{"compound": "Be₂Ge₂P₃Sb", "space_group": "C2", "method": "LAK", "remark": "doubtful: it includes the strain energy of another functional's geometry", "formation energy [eV/atom]": -0.18}
{"compound": "FeIr2Cd3", "space_group": "P4/mmm", "method": "MS2", "remark": "not the ground state; doubtful: it includes the strain energy of another functional's geometry", "formation energy [eV/atom]": 0.34}
{"compound": "HfTiSi2O8", "space_group": "I-4m2", "method": "PBEsol+DMFT", "largest lasting moment of a d shell in the paramagnet [μB]": 0.000, "largest instantaneous moment of a d shell [μB]": 1.149}
{"compound": "GeSe", "space_group": "R-3m", "expt.": "GeSe (Pnma): volume = 22.57 Å³/atom (diffraction)", "method": "DFT (LDA)", "volume [Å³/atom]": 22.3}
{"compound": "SnCSi₆", "space_group": "Cm", "method": "GFN1-xTB (tight binding)", "transverse speed of sound in a polycrystal [km/s]": 3.505, "elastic Debye temperature [K]": 430.2}
{"compound": "ScPt7", "space_group": "Fm-3m", "method": "DFT (r2SCAN)", "formation energy [eV/atom]": -0.56}
{"compound": "LiO₈", "space_group": "Cm", "method": "BEEF-vdW", "volume [Å³/atom]": 11.5}
{"compound": "Rb2Na2MgZn3P4", "space_group": "Fmm2", "method": "DFT (PBEsol)", "electron effective mass [m_e]": 0.12}
{"compound": "CsI2", "space_group": "C2/m", "system": "+6.75% shear strain between [010] and [100]", "method": "GLLB-SC", "calculated band gap [eV]": 2.78}
{"compound": "CaFe2Al3", "space_group": "P4/mmm", "system": "on the lattice of CaRu2Al3", "method": "r2SCAN+rVV10", "magnetic moment [μB/atom]": 0.76}
{"compound": "CrNi5", "space_group": "Cmmm", "method": "DFT (r2SCAN)", "density of states within about 0.4 eV of the Fermi level [states/eV per atom]": 1.107, "spin polarisation near the Fermi level [%]": -1.20, "largest spin moment on one atom [μB]": 2.482}
{"compound": "Ti₂NbZn₃", "space_group": "P4/mmm", "method": "DFT (r2SCAN)", "formation energy [eV/atom]": -0.19}